DFT results

Calculations on ScLaInSn (space group F-43m) with DFT-r2SCAN (remark: without LO-TO splitting) yield a highest optical phonon frequency at Γ of 135 cm-1.
Calculations on monoclinic zirconium oxide with PET-OMAD-S (machine-learned potential) (remark: without LO-TO splitting) yield a highest optical phonon frequency at Γ of 725 cm-1. In the lab, ZrO2 (P21/c) shows a highest zone-centre phonon of 757 cm⁻¹ (monoclinic, highest Raman-active mode, Raman spectroscopy).
With DFT-PBEsol, we obtain for Mn2GeS4 (space group I-42m) (remark: without LO-TO splitting) a highest optical phonon frequency at Γ of 359 cm-1.
With DFT-PBEsol, we obtain for Mg8SeSTe6 (space group Pm) (-1% uniaxial strain along [010]) (remark: without LO-TO splitting) a highest optical phonon frequency at Γ of 316 cm-1.
With DFT-HSE06, we obtain for RbIF (space group I4/mmm) (remark: without LO-TO splitting) a highest optical phonon frequency at Γ of 254 cm-1.
Calculations on YAgSSe (space group R-3m) with DFT-PBEsol (remark: without LO-TO splitting) yield a highest optical phonon frequency at Γ of 297 cm-1.
With DFT-r2SCAN, we obtain for NaH2N (space group Pmmn) (remark: without LO-TO splitting) a highest optical phonon frequency at Γ of 3455 cm-1. In experiments on NaH2N (Fddd), the highest zone-centre phonon is 3261 cm⁻¹ (powder, 295 K, Raman spectroscopy).
With DFT-PBEsol, we obtain for V2Ir3Ga (space group P4/mmm) (remark: without LO-TO splitting) a highest optical phonon frequency at Γ of 320 cm-1.
Calculations on B4N2PAs (space group P3m1) ([11-20], [0001] shear strain component = +2.25%) with DFT-r2SCAN (remark: without LO-TO splitting) yield a highest optical phonon frequency at Γ of 1003 cm-1.
Calculations on nickel dioxide (NiO2) (space group P63mc) with vdW-DF-cx (remark: doubtful: it relaxed to a cell whose proportions differ from the given one's by over 8%; without LO-TO splitting) yield a highest optical phonon frequency at Γ of 659 cm-1.
Calculations on Mo5RuCuAl (space group Pmm2) with DFT-PBEsol (remark: without LO-TO splitting) yield a highest optical phonon frequency at Γ of 370 cm-1.
With DFT-PBEsol, we obtain for Na4BrCl3 (space group Amm2) (at the lattice parameters of Ag4BrCl3) (remark: without LO-TO splitting) a highest optical phonon frequency at Γ of 286 cm-1.